Simulation summary

crystal, space group, case, functional, remark, result, experiment
K2CaTiS4, P2/m, -, PET-OMat-S (machine-learned potential), -, min. optical phonon freq. at Γ (imag. as negative) -144.9 cm^-1, -
Zr3Sc3Ru2Pd4, I4/mmm, "(110) biaxial strain, ε = +0.8%", TM, -, density of states within about 0.4 eV of the Fermi energy 0.692 states/eV per atom, -
Sr2ScNbO6, Fm-3m, -, vdW-DF2, -, formation enthalpy -3.53 eV per atom, -
BaAl2O4, C2, -, r2SCAN, doubtful, min. optical phonon freq. at Γ (imag. as negative) 62.10 cm^-1; average high-frequency dielectric constant 2.856; directionally averaged long-wavelength refractive index 1.690, BaAl2O4 (P63): refractive index 1.683 (at 589 nm)
ZnCo2Ga, Fm-3m, -, MS2, -, V/N 11.4 Å3/atom, -
AlNi2Cu3, P6/mmm, -, r2SCAN, -, formation enthalpy 0.02 eV per atom, -
CdLuAlSe3Te, P1, -, MACE-MPA-0 (machine-learned potential), -, V/N 31.5 Å3/atom, -
Ba2SrSc, P4mm, -, PBEsol, -, bulk elastic modulus 14 GPa, -
CdHg2ZnS4, I-42m, -, mBEEF, -, "computed direct gap Eg,dir 0.933 eV", -
RePt8, I4/mmm, -, PET-OMat-S (machine-learned potential), -, bulk elastic modulus 249 GPa, -
ordered NaBa0.5Sr0.5P, P-4m2, -, N12, -, formation enthalpy -0.58 eV per atom, -
kesterite Cu2ZnSnSe4, I-4, -, PBEsol, -, "min. optical phonon freq. at Γ (imag. as negative) 58.89 cm^-1; mean phonon thermal conductivity κph at a temperature of 300 K 7.506 W m-1 K-1; in-plane (⊥ c) lattice thermal conductivity at 300 K 7.519 W m-1 K-1; lattice thermal conductivity κL along c at 300 K 7.482 W m-1 K-1; mean phonon thermal conductivity κph at 300 K, excluding phonon-isotope scattering 7.612 W m-1 K-1", "thermal conductivity 3.3 W/(m K) (300 K), thermal conductivity 3.2 W/(m K)"
IrAgCu2, P4/mmm, at 10 GPa, PET-OMat-S (machine-learned potential), without LO-TO splitting, highest optical phonon frequency at Γ 248 cm^-1, -
Ca2NBr, R3m, -, PBEsol, -, V/N 20.0 Å3/atom, -
CaMg2P2, P-3m1, "ε = -3.6% along [0001], all other strain components zero", HSE06, -, "computed direct gap Eg,dir 3.198 eV", -
B19 WIr, -, +1.5% biaxial (100) strain at constant perpendicular cell length, r2SCAN, -, min. optical phonon freq. at Γ (imag. as negative) 84.99 cm^-1, -
CsYCdSe3, Cmcm, -, PBEsol, without LO-TO splitting, highest optical phonon frequency at Γ 214 cm^-1, -
Hf2ZrCo3Zn3In3, Imm2, -, PBEsol, -, bulk elastic modulus 141 GPa, -
Sc3Cu2Zn, P4/mmm, uniaxial [110] strain of +1%, r2SCAN, without LO-TO splitting, highest optical phonon frequency at Γ 241 cm^-1, -
Ca3BBiO3, P63/mmc, -, PBEsol, -, bulk elastic modulus 62 GPa, -
Ca3Ga2O6, I4/mmm, at 6 GPa, PBEsol, -, V/N 11.7 Å3/atom, -
ordered Mg0.5Zn0.5Se0.75Te0.25, Cm, -, HSE06, -, density ρ 4.288 g cm⁻³; average distance from each atom to its closest neighbor 2.539 Å; cell length a 15.52 Å; unit-cell edge length b 4.199 Å; cell length c 7.297 Å; conventional unit-cell parameter β 117.7 degrees, -
MoFe3Si2, P4/mmm, uniaxial [001] strain of +0.8%, HISS, -, computed energy gap 0.00 eV, -
Ba2RuZnN, P4/mmm, -, r2SCAN, -, density of states within about 0.2 eV of the Fermi energy 0.539 states/eV per atom; Hill-averaged shear modulus GH 29.75 GPa; E_VRH 76.50 GPa; stiffness matrix element C11 97.78 GPa; stiffness matrix element C12 14.88 GPa; stiffness matrix element C13 25.17 GPa, -